Simulation summary

Q: What does r²SCAN+rVV10 give for the yttrium nickel boride YNiB₄ in I4/mmm?
A: The average volume per atom is 10 A^3/atom.

Task: estimate the r2SCAN meta-GGA result for the ruthenium iron silicide Ru₂FeSi in Fm3̄m.
Answer: E_form -0.5 eV per atom

Q: What does the study of adsorption in HSE06+D4 (starting from r²SCAN's structures) give for corundum-type gallium oxide(0001) surface?
A: The adsorption energy of hydrogen from HSE06 with the D4 dispersion correction is 0.481 eV.

Q: What does r2SCAN meta-GGA give for the barium chromium oxide BaCr₂O₄ in Pmmn?
A: The E_form is -2.6 eV per atom.

Task: estimate the revTPSS result for YAl in Cmcm.
Answer: E_form -0.4 eV per atom

Task: estimate the r2SCAN meta-GGA result for the calcium indium phosphide Ca₃InP₃ in Pnma.
Answer: calculated bandgap energy 1.3 eV

Task: estimate the r²SCAN+rVV10 result for the rubidium gallium selenide Rb₃GaSe₃ in C2/m.
Answer: average volume per atom 35 A^3/atom

Q: What does r²SCAN+rVV10 give for Cu6MnWSe8 in P-4m2?
A: The shear elastic modulus is 22 GPa and the Young's modulus is 56 GPa.

Task: estimate the r2SCAN meta-GGA result for the (112̄) face of PtIn intermetallic in C2/m.
Answer: surface energy σ 1.2 J/m2

Q: What does r²SCAN+rVV10 give for the scandium lead oxide Sc₃PbO in Pm3̄m?
A: The shear elastic modulus is 32 GPa and the Young's modulus is 87 GPa.

Task: estimate the r²SCAN+rVV10 result for a neutral Zn vacancy in MgZn2S3 in Cmc21 (Zn-rich).
Answer: ΔEf 4.9 eV

Task: estimate the G0W0 from r²SCAN result for the cesium telluride CsTe₄ in P2₁/c.
Answer: calculated Eg^G₀W₀ 1.03 eV

Q: What does r²SCAN+U give for the sodium strontium copper oxide NaSr₁₅Cu₈O₂₄ in C2?
A: The shear elastic modulus is 59 GPa and the Young's modulus is 148 GPa.

Task: estimate the HSE06 hybrid DFT result for the barium thorium oxide Ba₂ThO₄ in Pbam.
Answer: net spin moment 0.0 μB/atom

Q: What does r2SCAN meta-GGA give for ScCo2Ge in Fm-3m?
A: The r.m.s. velocity on the Fermi surface is 5.62 10⁵ m/s, the plasma frequency for light polarized along a is 3.82 eV, the intraband plasma frequency for b-axis polarisation is 3.82 eV and the plasma frequency ωp along c is 3.82 eV.

Q: What does r2SCAN meta-GGA give for the (10-11) surface of Ti2Co3Sn in P-3m1?
A: The work function Φ is 3.3 eV.

Task: estimate the G0W0 with spin-orbit coupling result for Ge₄SiS₆ in Cc.
Answer: calculated bandgap energy 2.4 eV

Task: estimate the r2SCAN meta-GGA result for the scandium hafnium boride ScHf₄₄B₉₀ in Cmmm.
Answer: average volume per atom 10 A^3/atom

Q: What does a fit to the RPA's screening (on r²SCAN's bands) give for KSrBiHfO₆ in F4̄3m?
A: The range-separation parameter is 1.39 Å⁻¹.

Q: What does HSE06 hybrid DFT give for the magnesium bismuth nitride Mg₂BiN in Cmcm?
A: The calculated bandgap energy is 0.0 eV.

Task: estimate the HSE06 hybrid DFT result for hafnium diselenide in R3̄m.
Answer: calculated lowest direct bandgap 2.21 eV and calculated band gap including spin-orbit coupling 0.95 eV
In the lab, HfSe2 (1T, P-3m1) shows a smallest direct gap of 2.02 eV (reflectivity). In the lab, HfSe2 (P-3m1) shows a band gap of 1.1 eV.

Task: estimate the r²SCAN+rVV10 result for A15 Mo3Sn in Pm-3n.
Answer: mass density 10.30 g cm⁻³, decomposition energy ΔEd (compound minus competing phases) 28 meV per atom, atomization energy per atom 5.34 eV per atom and DOS at the Fermi level 0.55 per eV per atom

Task: estimate the r2SCAN meta-GGA result for Ta₄Nb₂W₃ intermetallic in P3̄m1.
Answer: compression modulus 230 GPa

Q: What does vdW-DF3-opt2 give for CaBi2Se4 in R-3m?
A: The E_form is -0.9 eV per atom.

Task: estimate the r2SCAN meta-GGA result for a neutral Sr vacancy defect in SrPdGa₃ intermetallic in Cmcm.
Answer: net moment change per monovacancy (ΔM_vac) 0.00 μ_B

Task: estimate the r²SCAN+rVV10 result for the (331) surface of Cd2Nb2O7 in Fd-3m (remark: may be polar).
Answer: surface energy σ 1.5 J/m2

Q: What does r2SCAN meta-GGA give for a neutral O vacancy defect in magnesium iridium oxide MgIr₂O₆ in P3̄1m?
A: The net moment change per monovacancy (ΔM_vac) is 0.00 μ_B.

Task: estimate the the study of a defect (r²SCAN, against HSE06's band edges) result for interstitial Cd in yttrium iridium oxide Y₃IrO₆ in R3̄.
Answer: defect formation enthalpy at mid-gap EF under the growth conditions most favourable to the defect 3.06 eV and interstitial formation energy at mid-gap (elemental reference) 2.04 eV

Q: What does r2SCAN meta-GGA give for the (110) face of cobalt nickel silicide CoNi₃Si₈ in Pm3̄m (no spin)?
A: The surface energy σ is 1.5 J/m2.

Task: estimate the the study of a defect (r²SCAN, against HSE06's band edges) result for interstitial Te in Be2Sn2AsP3 in C2.
Answer: defect formation enthalpy at mid-gap EF under the growth conditions most favourable to the defect 4.82 eV and interstitial formation energy at mid-gap (elemental reference) 4.30 eV

Q: What does r2SCAN meta-GGA give for PtSi₃P₂ in P1?
A: The mass density is 5.51 g cm⁻³, the decomposition energy ΔEd (compound minus competing phases) is -61 meV per atom and the atomization energy per atom is 4.87 eV per atom.

Q: What does r²SCANh give for the barium manganese tantalum oxide Ba₇MnTa₁₆O₄₈ in P3̄1m?
A: The E_form is -3.2 eV per atom.